At the vdW-DF-C09 level, P substituting for S in Hg3SSeTe [Imm2] (1 in 5) (remark: doubtful) shows a net spin moment of the cell of 0.425 μB and a largest spin moment on one atom of 0.091 μB.
At the LDA level, a neutral V_Se center (site 5 of 5) in monoclinic Cd₅HgSe₅Te [Cm] (36-atom cell, from the pure elements) (remark: doubtful: it includes the strain energy of another functional's geometry) shows a formation energy of 2.27 eV.
At the SG4 level, an Al_Zn center (next to 2 Ga and 1 Zn) in monoclinic Ba₃Ga₂Zn₄ [C2/m] (1 in 12) (remark: doubtful: the cells may differ in a second way, such as a distortion that only some of them made, so their differences needn't come from the stated change) shows a density of states within about 0.4 eV of the Fermi level of 0.906 states/eV per atom.
At the r2SCAN level, a Cd_Zn center (site 1 of 3) in triclinic ordered Hg₀.₅Zn₀.₅Te [P1] (1 in 6) shows a substitution energy of 0.01 eV.
According to PBEsol, a Nb_Ti center (15-fold site) in hexagonal pentatitanium trisilicide (10% Nb) has a density of states within about 0.4 eV of the Fermi level of 0.763 states/eV per atom.
According to LDA, Ca3Sb2P [P63] has a density of states within about 0.4 eV of the Fermi level of 0.194 states/eV per atom and an energy of mixing from CaP and CaSb in the P-62m structure of 57.02 meV/atom.
At the PBEsol level, a neutral V_Ga center (site 2 of 3) in rhombohedral Ga₅InSb₆ [R3] (24-atom cell) shows a theoretical gap between filled and empty levels of 0.000 eV.
According to PBEsol, CsPbBiCl6 [P312] has an elastic constant C33 of 9.76 GPa, an elastic constant C44 of 5.02 GPa, a Poisson's ratio (Hill average) of 0.363, a longitudinal speed of sound in a polycrystal of 2.062 km/s, a transverse speed of sound in a polycrystal of 0.955 km/s and an elastic Debye temperature of 95.08 K.
According to LDA, a sheet of Mg2Ga2S5 [P-3m1] (1 layer) has an ionization potential of 5.59 eV.
According to LDA, the (100) face of monoclinic Mo₃Si₄Ti₂ [P2₁/c] (12.3 Å film) (remark: doubtful: it includes the strain energy of another functional's geometry) has a surface energy of 2.21 J/m2.
According to PBEsol, an Al_Sn center in rhombohedral CrRu₂Sn [R3̄m] (1 in 8) has a substitution energy of -0.93 eV.
At the PBEsol level, monoclinic ordered Hf₁.₅Zr₁.₅CP [Cm] shows a density of states within about 0.4 eV of the Fermi level of 0.410 states/eV per atom and an energy of mixing from Zr3CP and Hf3CP in the Cmcm structure of -0.008 meV/atom.
At the LDA level, the (112̄0) face of rhombohedral ordered In₀.₂Ga₀.₂Al₀.₆Sb [R3m] (6.6 Å film) shows an electron affinity of 4.75 eV.
According to PBEsol, a La_Sc center in cubic AgScZn₂ [Fm3̄m] (1 in 8) has a substitution energy of 0.77 eV.
At the HISS level, the (100) face of monoclinic As₂InRbZn [C2/m] (20.2 Å film) shows an ionization potential of 4.18 eV.
At the PBEsol level, rhombohedral BaNi₃ [R3̄m] (remark: without LO-TO splitting) shows a highest zone-center phonon of 265 cm-1.
According to HSE03, monoclinic OS₂Y₂ [P2₁/c] has a theoretical smallest direct gap of 3.469 eV.
According to HSE06, a neutral V_Se center (site 1 of 3) in monoclinic ordered CdS₀.₄Se₀.₆ [Cm] (30-atom cell) has a mean outward shift of the defect site's first shell of neighbours of -0.331 Å and a largest shift of a host atom of 0.656 Å.
At the r2SCAN level, the (110) face of tetragonal AgAl₃Cu [I4mm] (11.9 Å film) (remark: doubtful) shows a density of states within about 0.2 eV of the Fermi level of 0.464 states/eV per atom.
At the HSE06 level, a neutral V_Hf center in orthorhombic Hf₂IrO₈W [Cmmm] (24-atom cell) (remark: doubtful) shows a theoretical widest gap near the Fermi level of 1.076 eV.
According to PBEsol, zircon-type scandium vanadate [I4₁/amd] has a bulk modulus of 161 GPa. When it is measured, the bulk modulus is 178 GPa (zircon, 300 K, high-pressure powder XRD).
At the HSE06 level, a neutral Caᵢ center in hexagonal Al₂CaPt₃ [P6/mmm] (36-atom cell, from the pure elements) (remark: doubtful: it includes the strain energy of another functional's geometry) shows a formation energy of 0.16 eV.
According to PBEsol, tetragonal FeHf₂In [P4/mmm] has a theoretical band gap of 0.00 eV.
According to PET-MAD-S 1.6 (machine-learned potential), the (112̄0) face of trigonal N₃ScY₂ [P3̄m1] (8.4 Å film) has a surface energy of 2.47 J/m2.